Calculated properties

Ag₆SbAsO₈ (#195) by DFT (r2SCAN) -> calculated density 6.731 g/cm3, mean NN distance 2.009 Å, a 6.212 Å, average distance between As and its 4 nearest neighbours 1.715 Å, average distance between Sb and its 4 nearest neighbours 1.899 Å
SnZrSrBaO₆ (#216) by DFT (LDA) -> calculated density 6.411 g/cm3, mean NN distance 2.213 Å, a 8.193 Å, average distance between Ba and its 12 nearest neighbours 2.897 Å, average distance between Sr and its 12 nearest neighbours 2.897 Å
Al₄GaInSc₆N₁₂ (#2) by DFT-PBEsol -> calculated density 4.939 g/cm3, mean NN distance 2.113 Å, a 6.179 Å, lattice parameter b 6.834 Å, lattice parameter c 6.844 Å, average distance between In and its 6 nearest neighbours 2.229 Å
Ga₃Ta₁₂Ge (#202) by DFT-PBE -> calculated density 14.57 g/cm3, mean NN distance 2.670 Å, a 10.38 Å, average distance between Ge and its 12 nearest neighbours 2.887 Å, average distance between Ga and its 12 nearest neighbours 2.906 Å
NaBiO2 (I41/amd) by DFT (r2SCAN) -> calculated density 7.463 g/cm3, mean NN distance 2.402 Å, a 4.796 Å, lattice parameter c 10.21 Å, average distance between O and its 6 nearest neighbours 2.453 Å
Sc₃In₃Ga₂BAl₃N₁₂ (#143) by DFT (r2SCAN) -> calculated density 4.955 g/cm3, mean NN distance 1.906 Å, a 5.676 Å, lattice parameter c 10.55 Å, average distance between Ga and its 4 nearest neighbours 1.980 Å, average distance between In and its 4 nearest neighbours 2.142 Å
Se (#152) by PBE+D3(BJ) -> calculated density 5.364 g/cm3, mean NN distance 2.444 Å, a 4.063 Å, lattice parameter c 5.131 Å, average distance between Se and its 2 nearest neighbours 2.444 Å [experiment: density 4.79 g/cm³ (α, blue, hexagonal, 293 K), a = 4.366, c = 4.954 Å (powder, X-ray diffraction reference card)]
Zn₄MgS₄O (#44) by DFT (r2SCAN) -> calculated density 3.964 g/cm3, mean NN distance 2.195 Å, a 3.719 Å, lattice parameter b 18.55 Å, lattice parameter c 5.224 Å, average distance between O and its 4 nearest neighbours 2.042 Å
Ca₂Rb₂Cs₃As₃ (#44) by DFT-PBE -> calculated density 3.695 g/cm3, mean NN distance 3.467 Å, a 5.454 Å, lattice parameter b 5.488 Å, lattice parameter c 26.26 Å, average distance between Rb and its 11 nearest neighbours 3.825 Å
ordered In₀.₅Al₀.₅ScO₃ (#146) by DFT-PBEsol -> calculated density 4.948 g/cm3, mean NN distance 1.977 Å, a 5.218 Å, lattice parameter c 13.99 Å, average distance between Sc and its 6 nearest neighbours 2.118 Å, average distance between Al and its 6 nearest neighbours 1.942 Å
AlGaBiInSb₄ (#82) by DFT (r2SCAN) -> calculated density 5.516 g/cm3, mean NN distance 2.756 Å, a 6.416 Å, lattice parameter c 13.28 Å, average distance between In and its 4 nearest neighbours 2.838 Å, average distance between Bi and its 4 nearest neighbours 3.031 Å
Co₉MoNbTa (#160) by DFT-PBEsol -> calculated density 10.97 g/cm3, mean NN distance 2.448 Å, a 5.066 Å, lattice parameter c 18.39 Å, average distance between Ta and its 12 nearest neighbours 2.546 Å, average distance between Nb and its 12 nearest neighbours 2.542 Å
ordered GaSb₀.₂₅As₀.₇₅ (#215) by DFT-PBE -> calculated density 5.100 g/cm3, mean NN distance 2.535 Å, a 5.883 Å, average distance between Ga and its 4 nearest neighbours 2.548 Å
wolframite-type TaScO₄ by DFT-PBEsol -> calculated density 6.917 g/cm3, mean NN distance 1.955 Å, a 4.804 Å, lattice parameter b 5.679 Å, lattice parameter c 5.104 Å, β angle of the conventional unit cell 91.43 degrees
GaIn₂AsP₂ (#9) by DFT (r2SCAN) -> calculated density 4.908 g/cm3, mean NN distance 2.447 Å, a 7.131 Å, lattice parameter b 12.36 Å, lattice parameter c 7.093 Å, β angle of the conventional unit cell 109.2 degrees
AlV3 (Fm-3m) by DFT-PBEsol -> calculated density 5.563 g/cm3, mean NN distance 2.593 Å, a 5.988 Å, average distance between V and its 8 nearest neighbours 2.593 Å [experiment: a = 6.144 Å (D03 (pseudo-Heusler), synchrotron x-ray diffraction)]
ordered Mo₀.₂₅W₀.₇₅ (#225) by DFT-PBEsol -> calculated density 17.20 g/cm3, mean NN distance 2.728 Å, a 6.300 Å, average distance between Mo and its 8 nearest neighbours 2.728 Å, average distance between W and its 8 nearest neighbours 2.728 Å
Y2Re4SiGeC2 (Amm2) by DFT-PBE -> calculated density 10.90 g/cm3, mean NN distance 2.212 Å, a 7.372 Å, lattice parameter b 3.975 Å, lattice parameter c 10.89 Å, average distance between Si and its 6 nearest neighbours 2.486 Å
NiCoH₂ (#123) by DFT-PBEsol -> calculated density 8.044 g/cm3, mean NN distance 1.827 Å, average distance between Ni and its 6 nearest neighbours 1.835 Å, average distance between Co and its 6 nearest neighbours 1.835 Å
Mo₃TiC₃N (#156) by DFT-PBEsol -> calculated density 7.882 g/cm3, mean NN distance 2.151 Å, a 2.892 Å, lattice parameter c 11.22 Å, average distance between N and its 6 nearest neighbours 2.191 Å, average distance between C and its 6 nearest neighbours 2.178 Å
V₂TaB₆ (#166) by DFT-PBE -> calculated density 7.651 g/cm3, mean NN distance 1.943 Å, a 5.255 Å, lattice parameter c 9.467 Å, average distance between V and its 12 nearest neighbours 2.355 Å, average distance between Ta and its 12 nearest neighbours 2.363 Å
ordered W₀.₇₅Mo₀.₂₅Se₁.₂₅S₀.₂₅Te₀.₅ (#6) by r2SCAN+D3(BJ) -> calculated density 8.547 g/cm3, mean NN distance 2.528 Å, a 5.779 Å, lattice parameter b 3.343 Å, lattice parameter c 13.37 Å, β angle of the conventional unit cell 90.83 degrees
BaSrHfTiO6 (I-4) by DFT-PBE -> calculated density 6.709 g/cm3, mean NN distance 2.165 Å, a 5.761 Å, lattice parameter c 8.164 Å, average distance between Hf and its 6 nearest neighbours 2.088 Å, average distance between Ti and its 6 nearest neighbours 1.993 Å
ordered In₀.₅Ga₀.₂₅Al₀.₂₅P (#38) by DFT-PBE -> calculated density 3.977 g/cm3, mean NN distance 2.445 Å, a 4.043 Å, lattice parameter b 8.085 Å, lattice parameter c 11.50 Å, average distance between Ga and its 4 nearest neighbours 2.414 Å
ordered NbMo₀.₅W₀.₅S₂Se₂ (#6) by r2SCAN+D3(BJ) -> calculated density 6.291 g/cm3, mean NN distance 2.458 Å, a 5.755 Å, lattice parameter b 3.325 Å, lattice parameter c 12.55 Å, β angle of the conventional unit cell 90.46 degrees
ordered GeS₀.₂₅Te₀.₂₅Se₀.₅ (#6) by rVV10 -> calculated density 4.917 g/cm3, mean NN distance 2.587 Å, a 4.572 Å, lattice parameter b 3.973 Å, lattice parameter c 11.31 Å, β angle of the conventional unit cell 90.77 degrees
ordered In₀.₂Al₀.₆Ga₀.₂Sb (#6) by DFT-PBEsol -> calculated density 4.810 g/cm3, mean NN distance 2.673 Å, average distance between Ga and its 4 nearest neighbours 2.672 Å, average distance between Al and its 4 nearest neighbours 2.681 Å
Al₃Pt₄Ge (#146) by DFT-PBEsol -> calculated density 13.23 g/cm3, mean NN distance 2.582 Å, a 6.910 Å, lattice parameter c 8.507 Å, average distance between Pt and its 7 nearest neighbours 2.618 Å
PtPd3Ge4 (Cmc21) by DFT (r2SCAN) -> calculated density 10.31 g/cm3, mean NN distance 2.491 Å, a 7.231 Å, lattice parameter b 12.45 Å, lattice parameter c 5.761 Å, average distance between Ge and its 8 nearest neighbours 2.682 Å
Si₃HfO₈ (#47) by DFT-PBEsol -> calculated density 5.861 g/cm3, mean NN distance 1.816 Å, a 2.820 Å, lattice parameter b 6.240 Å, lattice parameter c 6.292 Å, average distance between Si and its 6 nearest neighbours 1.842 Å
ordered Zn₀.₅Cd₀.₅TiO₃ (#146) by DFT-PBEsol -> calculated density 5.589 g/cm3, mean NN distance 1.926 Å, a 5.164 Å, lattice parameter c 14.26 Å, average distance between Zn and its 6 nearest neighbours 2.143 Å, average distance between Cd and its 6 nearest neighbours 2.296 Å
ordered Mg₀.₅Cd₀.₂₅Zn₀.₂₅O (#25) by DFT (r2SCAN) -> calculated density 5.768 g/cm3, mean NN distance 2.124 Å, a 3.068 Å, lattice parameter b 4.378 Å, lattice parameter c 6.225 Å, average distance between Mg and its 6 nearest neighbours 2.141 Å